DFT-PBEsol predicts that ordered Sc0.5In0.5N in R-3m has an incompressibility of 195 GPa.
PET-OMat-S (machine-learned potential) predicts that RuSi2 in Fm-3m (fixed CoSi2 cell) has an incompressibility of 358 GPa.
DFT (LDA) predicts that MgCNi3 in Pm-3m has an incompressibility of 212 GPa. As measured, it has a bulk modulus of 156.9 GPa (powder, synchrotron XRD in a diamond anvil cell to 32 GPa).
MACE-MPA-0 (machine-learned potential) gives ordered TiGa0.5Al0.5 in Cmmm an incompressibility of 124 GPa.
GFN1-xTB (tight binding) gives InGa2P2As in P3m1 an incompressibility of 66 GPa.
DFT-PBE predicts that cubic F6ZnZr has an incompressibility of 79 GPa.
DFT (LDA) gives BiGa in P63/mmc an incompressibility of 59 GPa.
PET-OMAD-S+D3(BJ) (machine-learned potential) predicts that ordered In0.4Al0.6P in Imm2 has an incompressibility of 80 GPa.
PET-OMAD-S (machine-learned potential) predicts that B2InSbSc6 in P4/mmm has an incompressibility of 82 GPa.
DFT-PBEsol gives AlO6Y3 in R3 an incompressibility of 153 GPa.
EAM (force field) gives Al2Co2Cu3 in R3m an incompressibility of 84 GPa.
PET-OMat-S (machine-learned potential) gives As5Br4ClSr10 in R-3m an incompressibility of 26 GPa.